DFT results

[CHGNet 0.3.0 (machine-learned potential)] CoHfP in #62: cell volume per atom = 14 A^3/atom
[GGA-PBE] lithium indium telluride in #160 (remark: doubtful): VRH shear modulus G = 8.89 GPa, polycrystalline Young's modulus (Hill) = 23.37 GPa, elastic stiffness coefficient c11 = 41.19 GPa, elastic stiffness coefficient c12 = 21.58 GPa, elastic stiffness coefficient c13 = 10.12 GPa, elastic stiffness coefficient c33 = 29.81 GPa
[GGA-PBE] Fe2SiTb5 in #140: a-axis lattice constant = 7.477 angstrom, c-axis lattice parameter = 13.40 angstrom
[HSE03] lanthanum scandate in #156: theoretical VBM–CBM gap = 4.9 eV; vs experiment: LaScO3 (Pnma): band gap 6.0 eV (onset of optical conductivity)